Simulation summary

We ran DFT (PBEsol) on trigonal Cu3Rh2Pt (P3m1, #156) (remark: without LO-TO splitting) and found that its highest zone-center phonon frequency is 269 cm⁻¹.
Experiment gives unstrained CuAlO2 (R-3m) a static permittivity of 5.5 (single crystal, along c, polarized infrared reflectance). We ran DFT (PBEsol) on delafossite copper(I) aluminate (R-3m, #166) (+3% biaxial strain in the (10-10) plane) and found that its static dielectric constant is 10.0.